First-principles data

Q: What does GGA-PBEsol give for BaMgIn3 (space group I-4m2) (-1.5% uniaxial strain along [100])?
A: The density of electronic states g(E) within roughly 0.2 eV on either side of the Fermi level is 0.312 states/eV per atom, the E_strain is 1.449 meV/atom and the stress along the uniaxial loading direction (positive for tension) is -0.934 GPa.

Task: estimate the r²SCAN result for Bi4Sb3Se (space group Pm) (lattice parameters set to Bi4As3Se values).
Answer: density of electronic states g(E) within roughly 0.2 eV on either side of the Fermi level 0.407 states/eV per atom

Q: What does LDA give for PtRh3Al4 (space group Im-3m) (lattice parameters set to PtNi3Al4 values)?
A: The density of electronic states g(E) within roughly 0.2 eV on either side of the Fermi level is 0.484 states/eV per atom.

Q: What does HSE06 give for Ba2Au2Zn (space group C2/m)?
A: The density of electronic states g(E) within roughly 0.2 eV on either side of the Fermi level is 0.582 states/eV per atom.

Q: What does GGA-PBEsol give for YCu (space group Cmcm)?
A: The density of electronic states g(E) within roughly 0.2 eV on either side of the Fermi level is 0.827 states/eV per atom, the avg. Fermi velocity v_F is 3.153 10⁵ m/s, the G_H is 18.66 GPa, the VRH Young's modulus is 51.61 GPa, the ν_H is 0.383 and the polycrystalline longitudinal sound velocity is 4.015 km s⁻¹.
Experimentally, YCu (Pm-3m) has a Poisson's ratio of 0.3 (from measured elastic constants).

Task: estimate the r²SCAN+D3(BJ) result for HfSbO4 (space group C2/m).
Answer: density of electronic states g(E) within roughly 0.2 eV on either side of the Fermi level 0.361 states/eV per atom

Q: What does r²SCAN give for tetragonal Fe2B (space group I4/mcm)?
A: The density of electronic states g(E) within roughly 0.2 eV on either side of the Fermi level is 0.473 states/eV per atom, the DOS spin polarization near E_F is -52.63 % and the maximum local spin moment is 2.440 μ_B.
Experiment gives it an ordered moment of 1.9 μB (tetragonal CuAl2-type, for Fe).

Q: What does r²SCAN give for Hf4InGe (space group Cmmm)?
A: The density of electronic states g(E) within roughly 0.2 eV on either side of the Fermi level is 0.468 states/eV per atom.

Q: What does PBEsol+SOC give for FeCoPd6 (space group P4/mmm)?
A: The density of electronic states g(E) within roughly 0.2 eV on either side of the Fermi level is 1.314 states/eV per atom, the maximum local spin moment is 3.193 μ_B and the largest absolute orbital contribution to an atom's magnetic moment is 0.150 μ_B.

Q: What does r²SCAN+rVV10 give for mitrofanovite Pt3Te4?
A: The density of electronic states g(E) within roughly 0.2 eV on either side of the Fermi level is 0.307 states/eV per atom.

Task: estimate the LDA result for lead(II) sulfide (space group Pm-3m).
Answer: density of electronic states g(E) within roughly 0.2 eV on either side of the Fermi level 0.402 states/eV per atom and avg. Fermi velocity v_F 5.722 10⁵ m/s

Q: What does TM give for Fe3Ge (space group Pm-3m) (+3% biaxial strain in the (001) plane)?
A: The density of electronic states g(E) within roughly 0.2 eV on either side of the Fermi level is 0.683 states/eV per atom, the avg. Fermi velocity v_F is 2.794 10⁵ m/s, the DOS spin polarization near E_F is -31.58 %, the maximum local spin moment is 2.343 μ_B, the E_strain is 10.65 meV/atom and the ⟨σ_∥⟩ (tension positive) is 3.741 GPa.
Experimentally, unstrained Fe3Ge (Pm-3m) has an ordered moment of 2.2 μB (for Fe, magnetization and Mossbauer spectroscopy).

Task: estimate the GGA-PBEsol result for K3RhO4 (space group I4/mmm).
Answer: density of electronic states g(E) within roughly 0.2 eV on either side of the Fermi level 0.564 states/eV per atom, DOS spin polarization near E_F 98.51 % and maximum local spin moment 0.721 μ_B

Task: estimate the HSE06 result for ordered BaSi0.25Ge0.75 (space group Cm) ([010] axis strained uniaxially by +1.6%).
Answer: density of electronic states g(E) within roughly 0.2 eV on either side of the Fermi level 0.211 states/eV per atom, E_strain 1.530 meV/atom and stress along the uniaxial loading direction (positive for tension) 0.918 GPa

Task: estimate the GGA-PBEsol result for PdPt2Al4 (space group C2/m).
Answer: density of electronic states g(E) within roughly 0.2 eV on either side of the Fermi level 0.362 states/eV per atom

Task: estimate the r²SCAN result for Pt3S3TeSe2 (space group Cm) (-0.8% isotropic strain within the (001) plane).
Answer: density of electronic states g(E) within roughly 0.2 eV on either side of the Fermi level 0.154 states/eV per atom

Task: estimate the LDA result for molybdenum trichloride (space group Pm-3m).
Answer: density of electronic states g(E) within roughly 0.2 eV on either side of the Fermi level 1.095 states/eV per atom and avg. Fermi velocity v_F 4.185 10⁵ m/s

Q: What does GGA-PBEsol give for FeCo3Si2 (space group C2/m) (at 10 GPa)?
A: The density of electronic states g(E) within roughly 0.2 eV on either side of the Fermi level is 0.837 states/eV per atom, the DOS spin polarization near E_F is -40.02 % and the maximum local spin moment is 2.259 μ_B.

Task: estimate the GGA-PBEsol result for NbNi2Fe (space group P4/mmm).
Answer: density of electronic states g(E) within roughly 0.2 eV on either side of the Fermi level 1.002 states/eV per atom, avg. Fermi velocity v_F 2.540 10⁵ m/s, DOS spin polarization near E_F -49.47 %, maximum local spin moment 2.224 μ_B, E_MAE (easy axis > 0) -0.083 meV/atom and magnetocrystalline anisotropy constant K (K > 0 for an easy axis) -1.062 MJ/m³

Q: What does optB86b-vdW give for TaAu6Sb (space group P4/mmm)?
A: The density of electronic states g(E) within roughly 0.2 eV on either side of the Fermi level is 0.729 states/eV per atom.

Task: estimate the GGA-PBEsol result for ordered Ti2In0.5Ga0.5 (space group C2/m) (remark: doubtful: the average over energy may be far from the value at the Fermi level itself, and can even change the other way).
Answer: density of electronic states g(E) within roughly 0.2 eV on either side of the Fermi level 0.848 states/eV per atom

Task: estimate the r²SCAN result for MoCu8 (space group I4/mmm).
Answer: density of electronic states g(E) within roughly 0.2 eV on either side of the Fermi level 0.454 states/eV per atom

Q: What does r²SCAN give for TiRuAl5 (space group P4/mmm)?
A: The density of electronic states g(E) within roughly 0.2 eV on either side of the Fermi level is 0.385 states/eV per atom.

Task: estimate the MS-B86bl result for Lu2SbO2 (space group I4/mmm).
Answer: density of electronic states g(E) within roughly 0.2 eV on either side of the Fermi level 0.121 states/eV per atom